Simulation summary

In experiments on TiNiO3 (R-3), the volume is 10.11 Å³/atom (diffraction).
Task: estimate the PET-OMat-S (machine-learned potential) result for TiNiO3 (space group R3c) (remark: not the ground state).
Answer: mean atomic volume 10.4 Å³ per atom

Q: What does r²SCAN give for a Ga-for-Sb substitution in Ti3Sb (titanium antimonide) (space group Pm-3n, #223) (12.5% Ga)?
A: The density of states N(E) averaged over approximately EF ± 0.4 eV is 1.388 states/eV per atom.

Task: estimate the r²SCAN result for a (110)-oriented surface of Au4Si (gold silicide) (space group I-42m, #121) (12.0 Å film).
Answer: surface formation energy 0.93 J/m2

Q: What does r²SCAN give for a (10-10)-oriented surface of Mg-Cu compound MgCu5 (space group R32, #155) (7.8 Å film)?
A: The surface formation energy is 1.52 J/m2.

Q: What does HSE06 give for a neutral P vacancy (site 4 of 6) in InAl2P3 (indium aluminum phosphide) (space group P3m1, #156) (48-atom cell, from the pure elements) (remark: doubtful: it includes the strain energy of another functional's geometry)?
A: The formation energy E_f is 2.60 eV.

Task: estimate the r²SCAN result for the Mg-Ga compound MgGa2 (space group I4/mmm, #139).
Answer: unit-cell parameter a 3.031 Å and lattice constant c 11.96 Å

Q: What does TPSS give for a neutral Ga-on-Pt antisite defect in LaPtGaN (lanthanum platinum gallium nitride) (space group P4/nmm, #129) (32-atom cell, from the pure elements) (remark: doubtful: it includes the strain energy of another functional's geometry)?
A: The formation energy E_f is 0.94 eV.

Task: estimate the PBEsol result for Si substituting for Sb in CaPtSb (space group Pnma) (1 in 8).
Answer: substitution energy -0.01 eV

Task: estimate the HSE06 result for a (100)-oriented ordered CdSn0.5Si0.5As2 surface (space group I-4, #82) (6.0 Å film).
Answer: calculated band gap Eg 1.34 eV

Q: What does r2SCAN-L give for a neutral vanadium-on-Ru antisite defect in V-Ru-Ir compound VRuIr6 (space group P4/mmm, #123) (32-atom cell)?
A: The density of states N(E) averaged over approximately EF ± 0.4 eV is 0.902 states/eV per atom.

Task: estimate the HSE06 result for a neutral Mg interstitial in MgIn7 (space group Fm-3m) (32-atom cell, Mg-rich) (remark: doubtful: it includes the strain energy of another functional's geometry).
Answer: formation energy E_f 0.91 eV

Task: estimate the PBEsol result for a (11-20)-oriented ordered K0.5Na0.5CuTe surface (space group P-3m1, #164) (6.6 Å film).
Answer: surface formation energy 0.45 J/m2

Q: What does r²SCAN give for a neutral Ga vacancy in Ni-Zn-Ga compound Ni4Zn3Ga (space group Pmma, #51) (32-atom cell)?
A: The density of states N(E) averaged over approximately EF ± 0.4 eV is 0.449 states/eV per atom.

Q: What does rMS-RPBEl give for a (10-11)-oriented Hf2CN4 surface (space group P-3m1, #164) (8.5 Å film) (remark: doubtful: it includes the strain energy of another functional's geometry)?
A: The surface formation energy is 0.76 J/m2.

Q: What does r²SCAN give for a (001)-oriented surface of Ir-Co compound Ir2Co (space group I4/mmm, #139) (10.9 Å film)?
A: The surface formation energy is 2.87 J/m2.

Task: estimate the HSE06+D3(BJ) result for a neutral Se vacancy (site 1 of 2) in PtSeTe (space group C2/m, #12) (36-atom cell, from the pure elements) (remark: doubtful: it includes the strain energy of another functional's geometry).
Answer: formation energy E_f 2.08 eV